According to PET-OMat-S (machine-learned potential), Cu<sub>8</sub>Ge (I4/mmm, no. 139) has an elastic constant C44 of 63.53 GPa, a Poisson's ratio (Hill average) of 0.356, a longitudinal speed of sound in a polycrystal of 4.540 km/s, a transverse speed of sound in a polycrystal of 2.147 km/s and an elastic Debye temperature of 312.2 K.
At the AM05 level, a tin-for-aluminum substitution (SnAl) in La<sub>2</sub>PtAl (R3m, no. 160) (site fraction 1/8) (remark: doubtful: it includes the strain energy of another functional's geometry) shows a substitution energy of -0.32 eV.
At the DFT (r2SCAN) level, TiNb<sub>5</sub>CoNi<sub>5</sub> (Imm2, no. 44) shows a density of 8.557 g/cm³, a mean distance to the nearest neighbour of 2.502 Å, a lattice constant a of 4.240 Å, a lattice constant b of 12.07 Å, a lattice constant c of 6.557 Å and a mean distance from Co to its 13 nearest neighbours of 2.726 Å.
According to DFT (r2SCAN), a lanthanum-for-strontium substitution (LaSr) in BaSrAl<sub>4</sub> (F-43m, no. 216) (site fraction 1/4) has a lattice constant a of 8.370 Å, a mean distance from the doped site to its 16 nearest neighbours of 3.482 Å and a change in volume per atom of -0.881 %.
At the hybrid DFT (HSE06) level, Sb substituting for Bi in Ba2BiTaO6 (R-3) (1 in 4) (remark: doubtful: it includes the strain energy of another functional's geometry) shows a substitution energy of -0.10 eV.
At the DFT (r2SCAN) level, the (11-20) surface plane of IrCo<sub>2</sub>Ag (R-3m, no. 166) (t<sub>film</sub> = 4.0 Å) shows a net moment of 0.97 μB per atom.
According to rev-vdW-DF2, Hf substituting for Ir in α-Li2IrO3 (C2/m) (1 in 6) (remark: doubtful: it includes the strain energy of another functional's geometry) has a substitution energy of -8.20 eV.
At the hybrid DFT (HSE06) level, Ru<sub>3</sub>CoNiAl<sub>5</sub> (P4mm, no. 99) shows a computed band gap of 0.00 eV.
At the hybrid DFT (HSE06) level, a zirconium-for-titanium substitution (ZrTi) in TiCu<sub>2</sub> (P6/mmm, no. 191) (site fraction 1/9) shows a density of states within about 0.4 eV of the Fermi level of 0.574 states/eV per atom.
According to r²SCAN+rVV10, Pb<sub>3</sub>Sn<sub>2</sub>SSe<sub>4</sub> (I4/mmm, no. 139) has an energy of formation of -0.58 eV per atom.
At the PET-OMat-S (machine-learned potential) level, Cr<sub>2</sub>Rh<sub>3</sub> (I4/mmm, no. 139) shows a bulk modulus of 185 GPa.
At the hybrid DFT (HSE06) level, a silver-for-mercury substitution (AgHg) in BeHgS<sub>2</sub> (P-4m2, no. 115) (site fraction 1/8) shows a computed widest gap near the Fermi level of 1.979 eV and a computed gap between filled and empty levels of 0.000 eV.
At the DFT (LDA) level, Sr<sub>4</sub>CdInSnSi (Cm, no. 8) (remark: doubtful: it includes the strain energy of another functional's geometry) shows an energy of mixing from Sr4CdInSi2 and Sr4CdInSn2 in the Pmm2 structure of 6.146 meV/atom.
At the DFT (r2SCAN) level, the (1 0 0) surface plane of VCo<sub>4</sub>Ga<sub>3</sub> (I4/mmm, no. 139) (t<sub>film</sub> = 4.0 Å) (remark: doubtful) shows a surface energy of 1.87 J/m².
According to SevenNet-0+D3(BJ) (machine-learned potential), Hg<sub>3</sub>Zn<sub>2</sub>Te<sub>5</sub> (R3m, no. 160) has a shear modulus (Hill average) of 8.70 GPa, a Young's modulus (Hill average) of 24.48 GPa, an elastic constant C11 of 55.78 GPa, an elastic constant C12 of 37.16 GPa, an elastic constant C13 of 35.24 GPa and an elastic constant C33 of 65.99 GPa.
At the hybrid DFT (HSE06) level, the (11-20) surface plane of Rb<sub>2</sub>K<sub>2</sub>BeAs<sub>2</sub> (R-3m, no. 166) (t<sub>film</sub> = 14.2 Å) shows a mean distance to the nearest neighbour of 2.809 Å, a distance between the film's outermost nuclei of 11.77 Å and a shortest distance between two atoms of 2.075 Å.
At the OFR2 level, HfMoSn<sub>2</sub>Se<sub>8</sub> (C2/m, no. 12) (remark: not the ground state; doubtful: it includes the strain energy of another functional's geometry) shows an energy of formation of -0.61 eV per atom.
At the DFT (r2SCAN) level, V2GaSi3 (Fdd2) shows a volume of 15.1 Å³ per atom.
According to BEEF-vdW, Pd2Cu2InSn (I4mm) (remark: doubtful: it includes the strain energy of another functional's geometry) has an energy of formation of -0.21 eV per atom.
At the rVV10 level, a sheet of TiSn2TaS8 (P2/m) (3 layers) (remark: doubtful: the cells may differ in a second way, such as a distortion that only some of them made, so their differences needn't come from the stated change) shows a cleavage energy of 0.39 J/m².
At the DFT (PBEsol) level, NpPd<sub>3</sub> (P6<sub>3</sub>/mmc, no. 194) shows a density of states within about 0.4 eV of the Fermi level of 1.903 states/eV per atom, a spin polarisation near the Fermi level of 93.14 % and a largest spin moment on one atom of 3.122 μB. As measured, NpPd3 (Pm-3m) has an ordered moment of 2 μB (for Np, neutron diffraction).
At the TM level, La<sub>4</sub>Al<sub>2</sub>O (I4/mmm, no. 139) shows an energy of formation of -0.96 eV per atom.
According to DFT (r2SCAN), the (1 1 0) surface plane of Sc<sub>4</sub>PtIn<sub>3</sub> (P4/mmm, no. 123) (t<sub>film</sub> = 4.6 Å) has a computed band gap of 0.00 eV.
According to r²SCAN+D3(BJ), a molybdenum-for-antimony substitution (MoSb) (site 1 of 3) in SbTe (P-3m1, no. 164) (site fraction 1/18) has a net spin moment of the cell of 3 μB and a largest spin moment on one atom of 2.327 μB.